{"formula": "CsCl", "sg": "Pm-3m", "case": "(110) surface, 16.8 Å film", "xc": "LDA", "specific surface energy [J/m2]": 0.24}
{"formula": "TiO2(B)", "sg": "C2/m", "xc": "r2SCAN", "cell volume per atom [A^3/atom]": 12.0, "experimental value": "TiO2 (P42/mnm): volume 10.40 Å³/atom (diffraction)"}